formula; symmetry; functional; remark; maximum zone-center phonon frequency (no LO-TO splitting) [cm⁻¹]; measured
T′-Nd2CuO4; I4/mmm; optB88-vdW; without LO-TO splitting; 501; highest zone-centre phonon 511 cm⁻¹ (tetragonal T' structure, single crystal, infrared reflectivity)
chalcopyrite-type GeP2Zn; -; optB86b-vdW; without LO-TO splitting; 381; highest zone-centre phonon 399 cm⁻¹ (optical phonon spectroscopy)